Formula	Space group	Case	Method	Remark	Result	observed
MoWTi2Te8	Pmm2	tantalum on the molybdenum site, 1 out of 4	DFT-HSE06	-	mean density of states in a window of roughly ±0.4 eV centred on E_F 0.398 states/eV per atom	-
MnCu3LiSe4	P-43m	neutral copper vacancy defect, simulation box of 36 atoms	DFT-r2SCAN	-	mean density of states in a window of roughly ±0.4 eV centred on E_F 0.541 states/eV per atom; spin polarisation of the electronic states near the Fermi level 55.48 %; total spin moment per cell 11.02 Bohr magnetons; largest atomic spin magnetic moment 3.755 Bohr magnetons	-
Ga3Nb3Ti7Sb3	P-62m	lead on the antimony site, 1 out of 6	DFT-HSE06	-	mean density of states in a window of roughly ±0.4 eV centred on E_F 0.572 states/eV per atom	-
hexagonal SnMn3	P6_3/mmc	-	DFT-HSE06	-	mean density of states in a window of roughly ±0.4 eV centred on E_F 0.504 states/eV per atom; spin polarisation of the electronic states near the Fermi level -56.99 %; largest atomic spin magnetic moment 4.141 Bohr magnetons	ordered moment = 2.54 μB (single crystal, for Mn, single-crystal neutron diffraction at 300 K)
HfMgAs2	R3m	-	DFT-r2SCAN	-	mean density of states in a window of roughly ±0.4 eV centred on E_F 0.200 states/eV per atom	-
Ba2MgAu6Si	R-3m	Ag substituting for Au, 1 in 18	DFT-PBEsol	-	mean density of states in a window of roughly ±0.4 eV centred on E_F 0.419 states/eV per atom	-
ZnNi2Co3Si9	C2/m	near configuration	DFT-r2SCAN	-	mean density of states in a window of roughly ±0.4 eV centred on E_F 0.308 states/eV per atom	-
CoIr6Ru5	Immm	-	optPBE-vdW	-	mean density of states in a window of roughly ±0.4 eV centred on E_F 1.038 states/eV per atom; spin polarisation of the electronic states near the Fermi level -2.74 %; largest atomic spin magnetic moment 0.848 Bohr magnetons	-
ZrHf3Se6Te2	P2/m	neutral hydrogen interstitial, simulation box of 24 atoms	rVV10	-	mean density of states in a window of roughly ±0.4 eV centred on E_F 0.214 states/eV per atom	-
NbZr3Hf3N7	Cm	chlorine on the nitrogen site (site 5 of 7), 1 out of 21	DFT-HSE06	doubtful: the cells may differ in a second way, such as a distortion that only some of them made, so their differences needn't come from the stated change	mean density of states in a window of roughly ±0.4 eV centred on E_F 0.280 states/eV per atom	-
RuMoHf2	P4/mmm	manganese on the ruthenium site, 1 out of 8	DFT-r2SCAN	-	mean density of states in a window of roughly ±0.4 eV centred on E_F 0.905 states/eV per atom	-
Fe5CoPd2Ni2	P4/mmm	-	DFT-r2SCAN	-	mean density of states in a window of roughly ±0.4 eV centred on E_F 0.696 states/eV per atom; spin polarisation of the electronic states near the Fermi level -62.12 %; shear modulus (VRH average) 79.34 GPa; VRH Young's modulus 208.1 GPa; elastic tensor component C11 301.8 GPa; elastic tensor component C12 84.90 GPa	-
MoTiSiC3	P3m1	neutral carbon vacancy defect (site 2 of 6), simulation box of 48 atoms	HSE12s	-	mean density of states in a window of roughly ±0.4 eV centred on E_F 0.137 states/eV per atom	-
B1 HfC	-	palladium on the hafnium site, 6.25% Pd-doped	TPSS	-	mean density of states in a window of roughly ±0.4 eV centred on E_F 0.161 states/eV per atom	-
La3Sb	Pm-3m	neutral nitrogen interstitial, simulation box of 32 atoms	HISS	-	mean density of states in a window of roughly ±0.4 eV centred on E_F 0.919 states/eV per atom	-
RhCu2Al3	P4/mmm	-	DFT-PBEsol	-	mean density of states in a window of roughly ±0.4 eV centred on E_F 0.328 states/eV per atom	-
Sr2GeAsSb	P-1	-	DFT-r2SCAN	-	mean density of states in a window of roughly ±0.4 eV centred on E_F 0.119 states/eV per atom	-
Sc3In2Al	P4/mmm	Ge substituting for In, 1 in 8	rVV10	-	mean density of states in a window of roughly ±0.4 eV centred on E_F 0.862 states/eV per atom	-
InSrBa2	P4mm	neutral antisite barium on the indium sublattice, simulation box of 32 atoms	DFT-HSE06	-	mean density of states in a window of roughly ±0.4 eV centred on E_F 1.008 states/eV per atom	-
GaNb2C MAX phase	-	aluminum on the gallium site, 1 out of 8	DFT-HSE06	-	mean density of states in a window of roughly ±0.4 eV centred on E_F 0.310 states/eV per atom	-
rhombohedral Bi	R-3m	substitutional lead atom, 1 out of 32	DFT-HSE06	doubtful	mean density of states in a window of roughly ±0.4 eV centred on E_F 0.201 states/eV per atom	-
Ir8Pt	C2/m	-	SOGGA	-	mean density of states in a window of roughly ±0.4 eV centred on E_F 1.013 states/eV per atom	-
InCu2Mg	P6_3/mmc	neutral antisite magnesium on the indium sublattice, simulation box of 32 atoms	DFT-HSE06	-	mean density of states in a window of roughly ±0.4 eV centred on E_F 0.265 states/eV per atom	-
AuZr4As	P4/mcc	titanium on the zirconium site, 1 out of 16	DFT-PBEsol	-	mean density of states in a window of roughly ±0.4 eV centred on E_F 0.808 states/eV per atom	-